C2H8I2N4S2 (C2/c): theory against experiment

Volume
- calculated, r²SCAN+rVV10: 13.92 Å³/atom
- expt.: 14.51 Å³/atom (diffraction)